First-principles data

Crystal & Symmetry & Case & Theory & Result & experiment \\
\hline
CaGa2O4 & No. 227 & - & r2SCAN+U, scaled to measurement & Eem(Mn²⁺) from r²SCAN+U 2.42 eV & - \\
BaAu2SiSe4 & No. 20 & - & r2SCAN+rVV10 & atomic volume 26.6 Å³/atom & - \\
Cu2CdSnTe2Se2 & No. 42 & - & r2SCAN+rVV10 & bulk modulus K 57 GPa & - \\
Rb2PtC2 & No. 164 & - & r2SCAN & mass per unit volume 4.93 g/cc; energy above the convex hull of competing phases -50 meV/atom; atomisation energy per atom 4.64 eV/atom & - \\
Mg2Ga2Ti2O9 & P-3c1 & no spin & HSE06 & E_f -2.65 eV/atom & - \\
Mg2RhCu3 & R-3m & (01-15) surface & r2SCAN+rVV10 & surface energy 1.69 J/m^2 & - \\
Mo3NiB3 & No. 63 & - & r2SCAN & crystal elongation from the Wulff construction 1.01; Wulff shape flatness 1.03; area fraction of the dominant facet family in the Wulff shape 24 %; weighted surface energy of the Wulff shape 3.163 J/m^2; energy of formation of a 5 nm nanocrystal -0.257 eV/atom; sphericity of the equilibrium crystal shape 0.95 & - \\
Ti2VO4 & No. 15 & - & r2SCAN+U & max. atomic moment 2.12 μB; magnetisation μ0M 0.00 T & - \\
Zr3Ni3Sb4 & No. 220 & - & r2SCAN & shear modulus G 69 GPa; Young's modulus 176 GPa & - \\
chalcopyrite CuGaTe2(110) & - & - & the study of adsorption in HSE06 (starting from r2SCAN's structures) & ΔE_ads(CO) at the HSE06 level -0.47 eV & - \\
cubic GeSe & - & start: HSE06 & G0W0@HSE06 & lowest direct HSE06+G0W0 bandgap 0.16 eV; excess of the smallest direct quasiparticle bandgap over the fundamental one in one-shot GW from HSE06 0.00 eV & GeSe (Pnma): smallest direct gap = 1.15 eV (single crystal, room-temperature absorption) \\
NbS2ICl & P-1 & - & r2SCAN+rVV10 & atomic volume 25.2 Å³/atom & - \\